DFT results

CaAlO2 [P1] by r²SCAN → cell volume per atom 12.8 Å^3/atom
U3Si [P42/mmc] by r²SCAN → cell volume per atom 20.5 Å^3/atom; vs experiment: U3Si (Pm-3m): volume 20.52 Å³/atom (diffraction)
lanthanum copper rhenium oxide LaCuRe2O6 [R32] by HSE → cell volume per atom 11.8 Å^3/atom
yttrium hafnium tin nitride YHfSnN3 [C2/m] by r²SCAN+rVV10 → cell volume per atom 16.7 Å^3/atom
Co-Ni compound CoNi2 [P-3m1] by r²SCAN → cell volume per atom 10.6 Å^3/atom
strontium gallium sulfide SrGaS3 [Pbca] by r²SCAN → cell volume per atom 23.5 Å^3/atom
zinc rhodium oxide ZnRh2O5 [Cc] by r²SCAN → cell volume per atom 10.3 Å^3/atom
Cs-Au-Bi compound Cs2AuBi [Cmme] by r²SCAN → cell volume per atom 46.0 Å^3/atom
Cu3MoO3 [Cmmm] by r²SCAN → cell volume per atom 12.7 Å^3/atom
iron protactinium oxide FePaO4 [I41/amd] by r²SCAN → cell volume per atom 13.5 Å^3/atom
Cs-Au-Sn compound Cs2Au2Sn [Fdd2] by HSEsol → cell volume per atom 36.2 Å^3/atom
gallium hafnium fluoride GaHfF7 [P21] by r²SCAN+rVV10 → cell volume per atom 12.0 Å^3/atom
W-Sn compound W3Sn2 [P-3m1] by r²SCAN → cell volume per atom 23.0 Å^3/atom
CuMg3SbF5 [Pmn21] by r²SCAN+rVV10 → cell volume per atom 12.9 Å^3/atom
copper vanadium oxide CuV4O10 [C2] by r²SCAN → cell volume per atom 12.3 Å^3/atom
palladium telluride Pd3Te2 [R32] by r²SCAN+rVV10 → cell volume per atom 21.1 Å^3/atom
LaY2Fe4Rh2GeSi5 [Cmcm] by r²SCAN → cell volume per atom 16.6 Å^3/atom
SrFe2SiO5 [C2/c] by r²SCAN+U → cell volume per atom 15.4 Å^3/atom
sodium silver iron sulfide NaAgFe2S4 [P21] by r²SCAN → cell volume per atom 21.9 Å^3/atom
YSe2 [P21/c], no spin by r²SCAN+rVV10 → cell volume per atom 22.9 Å^3/atom
Ga3Ge2 [P2221] by r²SCAN → cell volume per atom 21.4 Å^3/atom
Bi2CrSbS6 [P21/m] by r²SCAN+rVV10 → cell volume per atom 22.4 Å^3/atom
Li4SrLa15Co4O32 [C2] by r²SCAN+U → cell volume per atom 13.0 Å^3/atom
calcium antimonide Ca3Sb [P4/nmm] by r²SCAN → cell volume per atom 34.8 Å^3/atom